Formula; Symmetry; Functional; Result; measured
HfSi6; Cmmm; r2SCAN; atomic volume 18.5 Å3/atom; -
ferrosilite (ferrous metasilicate); Pbca, no. 61; r²SCAN+U; atomic volume 11.0 Å3/atom; volume 10.94 Å³/atom (297 K, diffraction)
monoclinic Sc2O3 (scandia); Cm, no. 8; r2SCAN; atomic volume 12.8 Å3/atom; Sc2O3 (Ia-3): volume 11.80 Å³/atom (diffraction)
orthorhombic Mn2ZnAs2; Ibam, no. 72; r2SCAN; "shear modulus 24 GPa; elastic modulus 63 GPa"; -